Computed values

At the GGA-PBEsol level, Cd7S5Se2 (I-4m2) shows a mean atomic volume of 25.8 A^3/atom.
According to PET-OMat-S (machine-learned potential), Cu3Au-type Zn3Mn (remark: not the ground state) has a Hill shear modulus of 72.18 GPa, an E_VRH of 189.5 GPa, an elastic constant C11 of 213.6 GPa, an elastic constant C12 of 145.8 GPa, an elastic constant C44 of 119.0 GPa and a Poisson's ratio from the Hill-averaged bulk and shear moduli of 0.312.
At the HSE06@PBE level, a free-standing 2D crystal of GeSb2S4 (biaxial in-plane strain ε = +0.5%) shows a calculated min. direct gap of 0.845 eV.
At the PET-OMat-S (machine-learned potential) level, orthorhombic ZnSb (Pbca) shows a formation energy per atom of -0.02 eV/atom. When it is measured, the formation enthalpy is -3.5 kcal/mol (298 K).
According to PW91, Heusler AlRu2Ti (Fm-3m) has a calculated band-gap energy of 0.00 eV.
According to r2SCAN+rVV10, NbTaAl2O8 (Immm) has a calculated band-gap energy of 2.00 eV.
According to GGA-PBEsol, antiperovskite InCo3N (using the Co3CdN cell parameters) has an avg. NN distance rNN of 2.051 angstrom and a ⟨d⟩ from the In site to its 12 NNs of 2.678 angstrom.
According to GGA-PBE, SnAu2S3 (Cc) has a calculated min. direct gap of 1.240 eV.
According to GGA-PBEsol, Na4AgCl5 (Immm) ((001) biaxial strain, ε = -3%) has a lattice parameter a of 3.832 angstrom, a lattice parameter b of 5.394 angstrom, a unit-cell parameter c of 20.13 angstrom, a theoretical density of 3.010 g cm⁻³, an avg. NN distance rNN of 2.697 angstrom and a shortest Cl–neighbor distance in the first coordination shell of 2.697 angstrom.
According to PET-MAD-S 1.6 (machine-learned potential), TiCu2Cs2Se4 (P4_2/mcm) ((001) biaxial strain, ε = -1%) has a mean atomic volume of 27.2 A^3/atom. Experiment gives unstrained TiCu2Cs2Se4 (P42/mcm) a volume of 27.08 Å³/atom (153 K, diffraction).
According to SCAN, GaIn2Sb3 (P3m1) (remark: doubtful) has an electronic DOS in a window of about ±0.2 eV centered on the Fermi energy of 0.026 states/eV per atom.
At the PBE+D3(BJ) level, TiF2Br2 (Cmmm) ((010) biaxial strain, ε = +0.8%) (remark: without LO-TO splitting) shows an ω_max(Γ) of 393 cm^-1.
At the PBE+D3(BJ) level, MgCdZnS3 (P3m1) shows a me* of 0.19 m₀.
At the GGA-PBEsol level, Ga3Mn6MgAs3 (P-6m2) ((0001) biaxial strain, ε = +2.4%) shows an electronic DOS in a window of about ±0.4 eV centered on the Fermi energy of 0.597 states/eV per atom, a spin polarization around the Fermi energy of -19.94 % and a largest local magnetic moment (spin contribution) of 2.268 Bohr magnetons.
At the RPBE level, CoAgLaGe2 (I-4m2) (remark: doubtful: it includes the strain energy of another functional's geometry) shows a formation energy per atom of -0.30 eV/atom.
At the GGA-PBE level, Suzuki-type FeLi6Cl8 shows a mean atomic volume of 18.3 A^3/atom.